Calculations on GeSi4 (R-3m, rhombohedral) with PBEsol yield a lattice parameter a of 3.875 Å and a lattice constant c of 47.34 Å. With r2SCAN+rVV10, we obtain for SnSb2Se2Te2 (R3m, rhombohedral) a lattice parameter a of 4.187 Å and a lattice constant c of 41.32 Å. Calculations on a vanadium dopant on a Zr site in Zr2CrB2 (P4/mbm, tetragonal) (1 in 12) with PBE (remark: not the ground state) yield a lattice parameter a of 6.162 Å, a lattice constant c of 3.375 Å, an avg. dopant–NN distance (10 neighbors) of 2.526 Å and a volume change per atom of -2.429 %. Calculations on WSeTe (P-3m1, trigonal) with PBE+D3(BJ) yield a lattice parameter a of 3.382 Å, a lattice constant c of 13.25 Å, a ρ of 9.879 g/cm³, an average nearest-neighbour interatomic distance of 2.601 Å and an average interlayer spacing of 6.626 Å. Calculations on the point defect N(Se) (next to 3 Sn) in HfSn3Se8 (R-3m, rhombohedral) (1 in 16) with PBEsol yield a lattice parameter a of 7.426 Å, a lattice constant c of 18.84 Å, an avg. dopant–NN distance (3 neighbors) of 2.137 Å and a volume change per atom of -4.126 %. With PBEsol, we obtain for hcp copper (P63/mmc, hexagonal) a lattice parameter a of 2.516 Å, a lattice constant c of 4.112 Å, a ρ of 9.363 g/cm³, an average nearest-neighbour interatomic distance of 2.516 Å and a minimum interatomic distance of 2.516 Å. Experimentally, Cu (Fm-3m) has a density of 8.93 g/cm³ (wire). Calculations on TiW2HfSi4 (Pmm2, orthorhombic) with r2SCAN yield a lattice parameter a of 3.023 Å, a lattice constant b of 7.865 Å and a lattice constant c of 5.226 Å. With LDA, we obtain for N-phase sodium niobate a lattice parameter a of 5.425 Å and a lattice constant c of 13.57 Å. Experiment gives it a = 5.486, c = 13.73 Å (84 K, diffraction). With r2SCAN+D3(BJ), we obtain for the point defect S(Se) (site 1 of 4) in NbW2MoSe8 (Pmm2, orthorhombic) (1 in 16) a lattice parameter a of 3.334 Å, a lattice constant b of 12.87 Å, a lattice constant c of 5.773 Å, an avg. dopant–NN distance (3 neighbors) of 2.416 Å and a volume change per atom of -0.734 %. Calculations on Au2Ge2Te5 (P-3m1, trigonal) with PBE yield a lattice parameter a of 4.217 Å, a lattice constant c of 15.29 Å, a ρ of 8.304 g/cm³, an average nearest-neighbour interatomic distance of 2.921 Å and a minimum interatomic distance of 2.870 Å. Calculations on TiSnPtSe6 (Cm) with PBE+D3(BJ) yield a lattice parameter a of 18.60 Å, a lattice constant b of 3.716 Å, a lattice constant c of 5.765 Å, a ρ of 6.965 g/cm³, an average nearest-neighbour interatomic distance of 2.548 Å and a β (conventional cell) of 90.63 degrees. Calculations on Hg substituting for Al in Cu2GaAlO4 (P-3m1) (1 in 4) with PBEsol yield a lattice parameter a of 3.000 Å, a lattice constant c of 11.36 Å, an avg. dopant–NN distance (6 neighbors) of 2.213 Å and a volume change per atom of 6.134 %.